Al [R-3m], at 5 GPa by HSE06 hybrid DFT → density of states within about 0.2 eV of the Fermi level 0.339 states/eV per atom, mean Fermi velocity 14.23 10⁵ m/s
MoPt2S4Se2 [P-6m2] by r2SCAN meta-GGA → density of states within about 0.2 eV of the Fermi level 0.415 states/eV per atom
B3Hf2Nb2 [C2/m] by optPBE-vdW → density of states within about 0.2 eV of the Fermi level 0.479 states/eV per atom
SrPdSb [P63/mmc] by HSE06 hybrid DFT → density of states within about 0.2 eV of the Fermi level 0.445 states/eV per atom, elastic constant C11 93.72 GPa, elastic constant C12 104.7 GPa, elastic constant C13 25.80 GPa, elastic constant C33 70.58 GPa, elastic constant C44 22.25 GPa
FeMnNbSc [F-43m] by GGA-PBEsol → density of states within about 0.2 eV of the Fermi level 0.918 states/eV per atom, mean Fermi velocity 3.042 10⁵ m/s, spin polarisation near the Fermi level -38.20 %, shear modulus (Hill average) 70.46 GPa, Young's modulus (Hill average) 187.0 GPa, elastic constant C11 326.7 GPa
cubic perovskite SrNbO3 [Pm-3m], +1% biaxial strain in the (001) plane by GGA-PBEsol → density of states within about 0.2 eV of the Fermi level 0.242 states/eV per atom, energy relative to the unstrained cell 2.958 meV/atom, mean in-plane stress, positive in tension 3.814 GPa
CoPd3 [R-3m], under an applied pressure of 15 GPa by GGA-PBEsol → density of states within about 0.2 eV of the Fermi level 1.034 states/eV per atom, mean Fermi velocity 3.693 10⁵ m/s, spin polarisation near the Fermi level -42.50 %, largest spin moment on one atom 1.954 μB, orbital moment of the most magnetic element 0.102 μB; vs observed: CoPd3 (alloy, Fm-3m) at ambient pressure: ordered moment 2 μB (for Co, neutron diffuse scattering)
NiPrSi [P4/nmm] by HISS → density of states within about 0.2 eV of the Fermi level 0.525 states/eV per atom, spin polarisation near the Fermi level 15.80 %, largest spin moment on one atom 2.044 μB
Ni3Te4 [C2/m] by r²SCAN-L → density of states within about 0.2 eV of the Fermi level 0.597 states/eV per atom
Pb2SeTe4Zn3 [Immm] by r2SCAN meta-GGA → density of states within about 0.2 eV of the Fermi level 0.267 states/eV per atom
AsBa2GaPd6 [R-3m], -1% uniaxial strain parallel to [0001] by AM05 (remark: doubtful: the average over energy may be far from the value at the Fermi level itself, and can even change the other way) → density of states within about 0.2 eV of the Fermi level 0.302 states/eV per atom
PdNiIn4 [P4/mmm] by GGA-PBEsol → density of states within about 0.2 eV of the Fermi level 0.444 states/eV per atom
NiTe2 (nickel ditelluride) [P6_3/mmc] by HSE12s → density of states within about 0.2 eV of the Fermi level 0.414 states/eV per atom
Co4CrGa3 [P4/mmm] by DFT-LDA → density of states within about 0.2 eV of the Fermi level 0.735 states/eV per atom, spin polarisation near the Fermi level 55.35 %, shear modulus (Hill average) 75.59 GPa, Young's modulus (Hill average) 204.2 GPa, elastic constant C11 276.2 GPa, elastic constant C12 194.5 GPa
Co3Nb4 [P6/mmm] by SOGGA → density of states within about 0.2 eV of the Fermi level 0.955 states/eV per atom
SeTeZr [P3m1] by optB88-vdW → density of states within about 0.2 eV of the Fermi level 0.220 states/eV per atom
Nb2Ru3Ti3 [Cmmm] by v2-sregTM → density of states within about 0.2 eV of the Fermi level 0.732 states/eV per atom
Ba2CaRuSe6 [I4/m], (001) in-plane biaxial strain of +1.2% by GGA-PBEsol → density of states within about 0.2 eV of the Fermi level 0.776 states/eV per atom, spin polarisation near the Fermi level -25.42 %, largest spin moment on one atom 0.415 μB, energy relative to the unstrained cell 3.122 meV/atom, mean in-plane stress, positive in tension 1.381 GPa
O5Pb2Ti2 [Pmmm] by mBEEF → density of states within about 0.2 eV of the Fermi level 0.295 states/eV per atom
Bi5S4Se [Immm] by GGA-PBEsol → density of states within about 0.2 eV of the Fermi level 0.537 states/eV per atom
Ge3Si3Sn4 [Imm2], (001) in-plane biaxial strain of -4.5% by r2SCAN meta-GGA → density of states within about 0.2 eV of the Fermi level 0.088 states/eV per atom, energy relative to the unstrained cell 41.56 meV/atom, mean in-plane stress, positive in tension -5.662 GPa
NaRuS2 [P-3m1] by GGA-PBEsol → density of states within about 0.2 eV of the Fermi level 0.968 states/eV per atom, mean Fermi velocity 2.117 10⁵ m/s, shear modulus (Hill average) 30.82 GPa, Young's modulus (Hill average) 81.05 GPa, elastic constant C11 132.5 GPa, elastic constant C12 76.32 GPa
Bi2Mn6Ni [P-62m], (10-10) in-plane biaxial strain of -1% by rev-vdW-DF2 → density of states within about 0.2 eV of the Fermi level 0.574 states/eV per atom, largest spin moment on one atom 3.608 μB
HfIrSi [P-62m] by DFT-LDA → density of states within about 0.2 eV of the Fermi level 0.477 states/eV per atom
FeRh4 [R-3m] by GGA-PBEsol (remark: doubtful) → density of states within about 0.2 eV of the Fermi level 1.286 states/eV per atom
Ba2Sb2Sn [Immm] by AM05 → density of states within about 0.2 eV of the Fermi level 0.462 states/eV per atom
W2SnS6 [P3m1], -2% biaxial strain in the (0001) plane by rev-vdW-DF2 → density of states within about 0.2 eV of the Fermi level 0.159 states/eV per atom, energy relative to the unstrained cell 11.69 meV/atom, mean in-plane stress, positive in tension -4.535 GPa
CaIn2Pt4Sn [R-3m] by r2SCAN meta-GGA → density of states within about 0.2 eV of the Fermi level 0.339 states/eV per atom
C3Si2 [R3m], under an applied pressure of 2 GPa by GFN1-xTB (tight binding) (remark: doubtful: it relaxed to a cell whose proportions differ from the given one's by over 8%) → density of states within about 0.2 eV of the Fermi level 0.113 states/eV per atom
GeMn4Os [Cmmm] by GGA-PBEsol (remark: doubtful) → density of states within about 0.2 eV of the Fermi level 1.141 states/eV per atom, spin polarisation near the Fermi level -1.53 %, largest spin moment on one atom 1.883 μB
Al5Co2NiRhRu [Amm2] by SOGGA → density of states within about 0.2 eV of the Fermi level 0.368 states/eV per atom, spin polarisation near the Fermi level 6.90 %, largest spin moment on one atom 0.169 μB
PdAgBr6 [C2/m] by r²SCAN+D3(BJ) → density of states within about 0.2 eV of the Fermi level 0.346 states/eV per atom